DFT results

hexagonal diamond Si (P63/mmc), uniaxial strain ε = +1% along [0001]
functional: DFT (PBEsol)
volume: 20 Å³ per atom
observed: unstrained Si (Fd-3m): volume = 20.02 Å³/atom (diffraction)

β-cristobalite SiO2 (I-42d), biaxially strained by +4.5% in the (100) plane
functional: PET-MAD-S 1.6+D3(BJ) (machine-learned potential)
volume: 16 Å³ per atom
observed: unstrained SiO2 (P3221): volume = 12.55 Å³/atom (diffraction)